CrPdOSe (No. 8) was studied in LAK, where its net magnetic moment equals 0.00 μB/atom.

Hf2SnTiO8 (No. 121) was studied in WC, where its formation energy equals -2.97 eV/atom.

BaSnF6 (No. 148) (-0.75% biaxial strain parallel to (0001)) was studied in r²SCAN, where its energy relative to the unstrained cell equals 1.055 meV/atom and its mean in-plane stress, positive in tension equals -0.842 GPa.

Within AM05+SOC, rhombohedral Bi (R-3m) (remark: doubtful) is found to have a density of states within about 0.4 eV of the Fermi level of 0.206 states/eV per atom.

Within rev-vdW-DF2, 1T-PtSe2 (No. 164) is found to have a volume of 21.4 Å³/atom. Experiment gives it a volume of 20.18 Å³/atom (diffraction).

Ca2LaTaO6 (No. 87) was studied in GGA-PBEsol, where its theoretical smallest direct gap equals 3.523 eV.

Bi5AsSe3Te3 (No. 156) (+3% biaxial strain parallel to (0001)) was studied in HSE (remark: doubtful: the k-points may have missed a band edge, or a crossing of bands), where its theoretical band gap equals 0.29 eV.

SrTiO3 (No. 127) was studied in GGA-PBEsol, where its formation energy equals -3.24 eV/atom. As measured, SrTiO3 (Pm-3m) has a formation enthalpy of -1672.4 kJ/mol, or -3.4666 eV/atom (298 K).